DFT results

[PBEsol] As1 F6 Li1 (space group R-3, #148): lattice constant a = 5.073 Å, lattice constant c = 13.19 Å [experimental value: a = 5.016, c = 13.028 Å (powder XRD)]
[PBE] MnCo3 (space group Pmmm): lattice constant a = 2.493 Å, lattice constant b = 3.455 Å, lattice constant c = 4.979 Å, density = 8.975 g/cm³, mean distance to the nearest neighbour = 2.467 Å, shortest distance between two atoms = 2.467 Å
[PBE] Al1 Cu1 (space group R-3m, #166): lattice constant a = 2.783 Å, lattice constant c = 12.34 Å
[PBEsol] sinoite (Si2N2O), chlorine on the oxygen site, 1-in-6 replacement: lattice constant a = 9.264 Å, lattice constant b = 5.525 Å, lattice constant c = 4.864 Å, mean distance from the doped site to its 2 nearest neighbours = 2.212 Å, change in volume per atom = 3.721 %
[r²SCAN] In1 Lu1 Pd1 (space group P31m, #157): lattice constant a = 7.626 Å, lattice constant c = 3.713 Å
[r²SCAN] As1 Br2 Rb1 Sn2 (space group P-6m2, #187), sulfur on the bromine site, 1-in-8 replacement: lattice constant a = 4.221 Å, lattice constant c = 12.47 Å, mean distance from the doped site to its 6 nearest neighbours = 3.243 Å, change in volume per atom = -1.006 %
[PBE] Bi2 Se3, atomically thin sheet: lattice constant a = 4.179 Å, height between the outermost atoms = 7.040 Å
[PBE+D3(BJ)] Nb1 S3 Se1 W1 (space group P3m1, #156): lattice constant a = 3.259 Å, lattice constant c = 12.13 Å
[PBEsol] Al1 As2 Ga2 Sb1 (space group P3m1, #156): lattice constant a = 4.125 Å, lattice constant c = 10.12 Å, density = 4.876 g/cm³, mean distance to the nearest neighbour = 2.487 Å, shortest distance between two atoms = 2.456 Å
[PBE] In2Ga2PAs3 (space group R3m): lattice constant a = 4.183 Å, lattice constant c = 41.01 Å
[PBE] cubic ZrP2O7 (space group Pa-3, #205), chlorine on the oxygen site (next to 2 P), 1-in-28 replacement: lattice constant a = 8.547 Å, mean distance from the doped site to its 2 nearest neighbours = 2.214 Å, change in volume per atom = 0.786 %
[PBEsol] Ge2 S1 Se1, atomically thin sheet: lattice constant a = 3.842 Å, lattice constant b = 4.072 Å, height between the outermost atoms = 2.488 Å
[PBE] C5 Mo4 Ti4 (space group Cm, #8): lattice constant a = 10.41 Å, lattice constant b = 6.093 Å, lattice constant c = 6.049 Å
[PBEsol] Cu1 K1 S4 Y2 (space group Cmcm, #63), palladium on the copper site, 1-in-4 replacement: lattice constant a = 3.891 Å, lattice constant b = 13.36 Å, lattice constant c = 13.57 Å, mean distance from the doped site to its 4 nearest neighbours = 2.408 Å, change in volume per atom = 0.447 %
[PBE] tetragonal MoSi2: lattice constant a = 3.217 Å, lattice constant c = 7.874 Å [experimental value: a = 3.206, c = 7.848 Å (tetragonal)]
[PBEsol] AlB2-type NbB2, tantalum on the niobium site, (0001)-oriented, in-plane biaxial strain of +1.2%, 1 of 8 sites doped: lattice constant a = 3.133 Å, lattice constant c = 3.256 Å, mean distance from the doped site to its 12 nearest neighbours = 2.430 Å, change in volume per atom = -0.032 %
[rev-vdW-DF2] orthorhombic SnSe (space group Pnma, #62): lattice constant a = 11.70 Å, lattice constant b = 4.194 Å, lattice constant c = 4.476 Å, density = 5.978 g/cm³, mean distance to the nearest neighbour = 2.779 Å, mean spacing of the layers = 5.850 Å [experimental value: a = 11.5, b = 4.1, c = 4.4 Å (orthorhombic, Pnma setting, powder X-ray diffraction, on the paper's own axes), density 6.179 g/cm³ (orthorhombic, 300 K)]
[PBEsol] Hf3 N5 Zr2 (space group C2/m, #12): lattice constant a = 5.529 Å, lattice constant b = 3.198 Å, lattice constant c = 13.21 Å
[PBE] Mg2 S1 Te1 (space group Cm, #8), (11-20) biaxial strain ε∥ = +2.4%, ordered-cell indexing: lattice constant a = 7.654 Å, lattice constant b = 4.226 Å, lattice constant c = 7.187 Å
[PBEsol] RuNiAl2 (space group P4/mmm), Pd substituting for Ru, 12.5% Pd: lattice constant a = 2.973 Å, lattice constant c = 5.680 Å, mean distance from the doped site to its 14 nearest neighbours = 2.727 Å, change in volume per atom = 0.169 %
[PBE] Li2TaNbS6 (space group R3): lattice constant a = 6.314 Å, lattice constant c = 16.93 Å, density = 4.092 g/cm³, mean distance to the nearest neighbour = 2.372 Å, mean distance from Li to its 6 nearest neighbours = 2.592 Å
[PBEsol] Ga1 P1 Ta1 (space group P-62m, #189): lattice constant a = 6.915 Å, lattice constant c = 3.345 Å
[PBE] YScAl4N6 (space group Cm), C substituting for N (next to 2 Al), 8.33% C: lattice constant a = 5.704 Å, lattice constant b = 10.17 Å, lattice constant c = 5.106 Å, mean distance from the doped site to its 2 nearest neighbours = 1.983 Å, change in volume per atom = 1.121 %
[PBEsol] Co1 Mo1 Ti1 (space group Ima2, #46): lattice constant a = 4.797 Å, lattice constant b = 5.843 Å, lattice constant c = 5.874 Å, density = 8.180 g/cm³, mean distance to the nearest neighbour = 2.470 Å, shortest distance between two atoms = 2.398 Å